Simulation summary

Pd5CuSb (P4/mmm, No. 123)
functional: DFT (r2SCAN)
shear elastic modulus: 45.1 GPa
Young's modulus of elasticity: 123 GPa
Poisson ratio (ν): 0.37
volumetric mass density: 10.5 g/cm^3
inverse volume compressibility: 153 GPa
universal elastic anisotropy (AU): 1.7

Li2C2 (Immm, No. 71)
functional: DFT (r2SCAN)
shear elastic modulus: 30.2 GPa
Young's modulus of elasticity: 73.6 GPa
Poisson ratio (ν): 0.22
volumetric mass density: 1.35 g/cm^3
inverse volume compressibility: 41.9 GPa
universal elastic anisotropy (AU): 1.3
experiment: density = 1.31 g/cm³ (orthorhombic, X-ray), bulk modulus = 39 GPa (powder, synchrotron XRD in a diamond anvil cell)

Mg4Pd5Sn6 (R3m)
functional: DFT (r2SCAN)
shear elastic modulus: 29.8 GPa
Young's modulus of elasticity: 80.2 GPa
Poisson ratio (ν): 0.35
volumetric mass density: 7.02 g/cm^3
inverse volume compressibility: 86.9 GPa
universal elastic anisotropy (AU): 0.02

YbRhIn2 (Cmcm, No. 63)
functional: DFT (r2SCAN)
shear elastic modulus: 30.0 GPa
Young's modulus of elasticity: 80.2 GPa
Poisson ratio (ν): 0.34
volumetric mass density: 9.67 g/cm^3
inverse volume compressibility: 82.3 GPa
universal elastic anisotropy (AU): 2.0

Pd2Ag4Au3 (C2/m, No. 12)
functional: DFT (r2SCAN)
shear elastic modulus: 35.8 GPa
Young's modulus of elasticity: 98.7 GPa
Poisson ratio (ν): 0.38
volumetric mass density: 13.6 g/cm^3
inverse volume compressibility: 136 GPa
universal elastic anisotropy (AU): 1.2

MnPd5Ag2 (I4/mmm, No. 139)
functional: DFT (r2SCAN)
shear elastic modulus: 46.1 GPa
Young's modulus of elasticity: 126 GPa
Poisson ratio (ν): 0.36
volumetric mass density: 10.8 g/cm^3
inverse volume compressibility: 149 GPa
universal elastic anisotropy (AU): 1.8

BaV4O8 (C2/m, No. 12)
functional: r2SCAN+U
shear elastic modulus: 34.7 GPa
Young's modulus of elasticity: 90.8 GPa
Poisson ratio (ν): 0.31
volumetric mass density: 4.11 g/cm^3
inverse volume compressibility: 76.2 GPa
universal elastic anisotropy (AU): 3.9

BaAg3Si (P4/nmm, No. 129)
functional: DFT (r2SCAN)
shear elastic modulus: 22.3 GPa
Young's modulus of elasticity: 59.6 GPa
Poisson ratio (ν): 0.34
volumetric mass density: 7.01 g/cm^3
inverse volume compressibility: 61.3 GPa
universal elastic anisotropy (AU): 1.2

Na2CoSi4O10 (P-1, No. 2)
functional: r2SCAN+U
shear elastic modulus: 36.4 GPa
Young's modulus of elasticity: 89.5 GPa
Poisson ratio (ν): 0.23
volumetric mass density: 2.89 g/cm^3
inverse volume compressibility: 44.0 GPa
universal elastic anisotropy (AU): 1.8

MoNi9Zn2 (P4/mmm)
functional: DFT (r2SCAN)
shear elastic modulus: 99.2 GPa
Young's modulus of elasticity: 257 GPa
Poisson ratio (ν): 0.30
volumetric mass density: 9.35 g/cm^3
inverse volume compressibility: 211 GPa
universal elastic anisotropy (AU): 0.82

Ag2Mn3V3O12 (C2/c, No. 15)
functional: r2SCAN+U
shear elastic modulus: 28.4 GPa
Young's modulus of elasticity: 78.0 GPa
Poisson ratio (ν): 0.38
volumetric mass density: 4.87 g/cm^3
inverse volume compressibility: 99.6 GPa
universal elastic anisotropy (AU): 0.81

Ho(CH3ON)2(HCO2)3 (C2, No. 5)
functional: DFT (r2SCAN)
shear elastic modulus: 16.2 GPa
Young's modulus of elasticity: 42.9 GPa
Poisson ratio (ν): 0.32
volumetric mass density: 2.66 g/cm^3
inverse volume compressibility: 38.3 GPa
universal elastic anisotropy (AU): 0.68